## Hg$_4$SeTe$_3$ [#160], -4.5% (0001) biaxial strain
Stillinger-Weber (force field) results
volume: 31 Å³/atom

## In$_2$GaAlAs$_4$ [#25]
r²SCAN results
volume: 26 Å³/atom

## HfGeTiSiO8 [I-4m2], at 10 GPa
GGA-PBEsol results
volume: 10 Å³/atom

## MgCd$_5$S$_3$Se$_3$ [#156]
PET-OMAD-S (machine-learned potential) results
volume: 26 Å³/atom

## MoPt5 [Cm], +3% biaxial strain in the (001) plane
DFT-LDA results
volume: 15 Å³/atom

## AlSc4N5 [R-3m], +2% biaxial strain in the (0001) plane
PET-OMat-S (machine-learned potential) results
volume: 11 Å³/atom

## rhombohedral GeTe
SCAN results
volume: 27 Å³/atom
experiment: GeTe (Fm-3m): volume 26.81 Å³/atom (diffraction)

## low-temperature Li$_3$AsO$_4$, +1.5% (001) biaxial strain
PET-OMAD-S (machine-learned potential) results
volume: 11 Å³/atom